{"formula": "cubic CsSnCl3", "sg": "Pm-3m", "xc": "BLYP", "lattice constant a [Å]": 5.748, "experiment": "a = 5.589 Å (powder XRD)"}
{"formula": "triclinic Ba2B10O17", "sg": "P-1", "xc": "optB88-vdW", "computed least direct gap [eV]": 5.89}
{"formula": "Ag2MoO4", "sg": "Fd-3m", "xc": "DFT-PBE", "remark": "of the electrons alone, at long wavelengths", "refractive index": 2.25, "birefringence": 0.000}
{"formula": "C15 Laves phase CeIr2", "xc": "r2SCAN+D4", "net moment [μB/atom]": 0.12}
{"formula": "spinel MnFe2O4", "sg": "Fd-3m", "xc": "BEEF-vdW", "elastic constant C33 [GPa]": 190, "elastic constant C44 [GPa]": 69.5, "elastic constant C66 [GPa]": 69.5}
{"formula": "orthorhombic Sr(N3)2", "sg": "Fddd", "xc": "r2SCAN0", "computed least direct gap [eV]": 6.08}
{"formula": "orthorhombic PdGe", "xc": "DFT-PBE", "lattice constant a [Å]": 5.867, "lattice constant b [Å]": 3.565, "lattice constant c [Å]": 6.350, "experiment": "a = 5.782, b = 3.481, c = 6.259 Å (diffraction, on the paper's own axes)"}
{"formula": "A15 Nb3Au", "xc": "BLYP", "spin moment of Nb [μB]": 0.00}
{"formula": "monoclinic NiP2", "sg": "C2/c", "xc": "PBE0", "volume [Å³/atom]": 14.7, "experiment": "volume 14.59 Å³/atom (diffraction)"}
{"formula": "orthorhombic Ca10Ge16B6O51", "sg": "Pba2", "xc": "revPBE+D3", "energy of formation [eV/atom]": -2.21}
{"formula": "tetragonal ThOS", "sg": "P4/nmm", "case": "based on the r2SCAN crystal structure", "xc": "r2SCANh", "computed band gap [eV]": 2.14, "experiment": "band gap 2.22 eV (single crystal, single-crystal optical absorption)"}
{"formula": "tetragonal BiCuOSe", "sg": "P4/nmm", "xc": "PBE+D3", "elastic constant C33 [GPa]": 100, "elastic constant C44 [GPa]": 35.6, "elastic constant C66 [GPa]": 45.8}
{"formula": "orthorhombic Cs2Sb", "sg": "Pnma", "case": "after r2SCAN+rVV10 structural relaxation", "xc": "G0W0 from PBE", "computed least direct gap [eV]": 1.15}
{"formula": "A15 V3Ge", "xc": "MS2", "volume [Å³/atom]": 13.1, "experiment": "volume 13.61 Å³/atom (diffraction)"}
{"formula": "AlB2-type YB2", "xc": "r2SCAN0", "energy of formation [eV/atom]": -0.62}
{"formula": "monoclinic Pb4(BO3)2(SO4)", "sg": "P2_1/c", "xc": "r2SCAN+rVV10", "lattice constant a [Å]": 6.914, "lattice constant b [Å]": 15.777, "lattice constant c [Å]": 9.504, "cell angle β [degrees]": 109.77}